Simulation summary

SevenNet-0 (machine-learned potential) predicts that MgHfPd2 (Fm-3m) has a longitudinal acoustic velocity (polycrystalline average) of 3.804 km s⁻¹, a polycrystalline transverse sound velocity of 1.212 km s⁻¹ and an elastic Debye temperature θ_D of 158.6 K.
SevenNet-0 (machine-learned potential) predicts that Sc3In (Pm-3m) has a longitudinal acoustic velocity (polycrystalline average) of 4.266 km s⁻¹, a polycrystalline transverse sound velocity of 1.668 km s⁻¹ and an elastic Debye temperature θ_D of 197.4 K. When Sc3In (P63/mmc) is measured, the Debye temperature is 343 K (from elastic constants, sound velocity).
PET-OMAD-S (machine-learned potential) gives Ni₂O₇Y₂ (Fd-3m) a longitudinal acoustic velocity (polycrystalline average) of 7.620 km s⁻¹, a polycrystalline transverse sound velocity of 4.181 km s⁻¹ and an elastic Debye temperature θ_D of 631.6 K.
PET-OMat-S (machine-learned potential) gives B2 NiAl (Pm-3m) a longitudinal acoustic velocity (polycrystalline average) of 6.571 km s⁻¹, a polycrystalline transverse sound velocity of 3.523 km s⁻¹ and an elastic Debye temperature θ_D of 511.4 K.
PET-OMat-S (machine-learned potential) predicts that AgPt₇ (Fm-3m) has a longitudinal acoustic velocity (polycrystalline average) of 3.916 km s⁻¹, a polycrystalline transverse sound velocity of 1.691 km s⁻¹ and an elastic Debye temperature θ_D of 226.9 K.
r2SCAN meta-GGA predicts that FeMnPtAu5 (Pmm2) has a longitudinal acoustic velocity (polycrystalline average) of 3.401 km s⁻¹, a polycrystalline transverse sound velocity of 1.298 km s⁻¹ and an elastic Debye temperature θ_D of 172.4 K.
DFT (PBEsol) gives Pt2CuZn (Pmmm) a longitudinal acoustic velocity (polycrystalline average) of 4.404 km s⁻¹, a polycrystalline transverse sound velocity of 2.096 km s⁻¹ and an elastic Debye temperature θ_D of 294.0 K.
EAM (force field) gives face-centered cubic Ti a longitudinal acoustic velocity (polycrystalline average) of 5.698 km s⁻¹, a polycrystalline transverse sound velocity of 2.771 km s⁻¹ and an elastic Debye temperature θ_D of 354.1 K. As measured, Ti (P63/mmc) has a longitudinal speed of sound of 6100 m/s (298 K) and a transverse speed of sound of 3.12 km/s. As measured, Ti (α, A3, P63/mmc) has a Debye temperature of 415 K.
PET-MAD-S 1.6+D3(BJ) (machine-learned potential) predicts that MgZn3Te4 (P-43m) has a longitudinal acoustic velocity (polycrystalline average) of 3.729 km s⁻¹, a polycrystalline transverse sound velocity of 1.966 km s⁻¹ and an elastic Debye temperature θ_D of 212.6 K.
PET-OMat-S (machine-learned potential) gives B2 CoAl (Pm-3m) a longitudinal acoustic velocity (polycrystalline average) of 7.117 km s⁻¹, a polycrystalline transverse sound velocity of 4.067 km s⁻¹ and an elastic Debye temperature θ_D of 594.5 K. As measured, CoAl (Pm-3m) has a Debye temperature of 630 K (calorimetric, adiabatic low-temperature calorimetry).
DFT (PBEsol) gives ZrS (P63/mmc) a longitudinal acoustic velocity (polycrystalline average) of 6.784 km s⁻¹, a polycrystalline transverse sound velocity of 3.905 km s⁻¹ and an elastic Debye temperature θ_D of 501.0 K.
PET-OMat-S (machine-learned potential) predicts that CrMn₂Ni (Fm-3m) (remark: doubtful: the cell is unstable against strain in DFT) has a longitudinal acoustic velocity (polycrystalline average) of 5.204 km s⁻¹, a polycrystalline transverse sound velocity of 2.540 km s⁻¹ and an elastic Debye temperature θ_D of 367.9 K.